Simulation summary

PBE+U run on Eu2Fe15Ga2C3 [R-3m] finished: largest spin moment on one atom = 6.680 μB
rSCAN run on VMoO5 (vanadyl molybdate) [P4/n], under +3.6% shear between [001] and [110] finished: largest spin moment on one atom = 0.962 μB; vs experiment: unstrained VMoO5 (P4/n): ordered moment = 0.41 μB (for V, 2 K, neutron powder diffraction)